DFT results

* PtSTe (F-43m): r²SCAN V/N 25 Å³/atom
* Co₂NiSi₃P₆ (C2, monoclinic), at 4 GPa: r²SCAN V/N 16 Å³/atom
* NiB4 (R-3m), -1% biaxial strain in the (0001) plane: LDA V/N 7 Å³/atom
* Sc₂GeMoO₈ (I-4, tetragonal): r²SCAN V/N 11 Å³/atom
* InHfZn (I4mm, tetragonal): LDA V/N 18 Å³/atom
* ZnAsS (Pmn2₁, orthorhombic): r²SCAN V/N 19 Å³/atom
* Ag₃Al₅ (Cmm2, orthorhombic): r²SCAN V/N 16 Å³/atom
* magnesium oxide (MgO), +1.2% biaxial strain in the (110) plane: vdW-DF-cx V/N 10 Å³/atom; vs expt.: unstrained MgO (Fm-3m): volume 9.34 Å³/atom (diffraction)
* ordered In₀.₅Ga₀.₅P (R3m, rhombohedral): PET-OMAD-S (machine-learned potential) V/N 23 Å³/atom
* Zn3S2Te (I-4m2), +3.6% biaxial strain in the (001) plane: PET-OMat-S (machine-learned potential) V/N 24 Å³/atom
* CdInGaSe₂Te₂ (C2, monoclinic), at 1 GPa: r²SCAN+SOC V/N 31 Å³/atom
* Ta₂NbAsP₂ (Amm2, orthorhombic): r²SCAN+SOC V/N 16 Å³/atom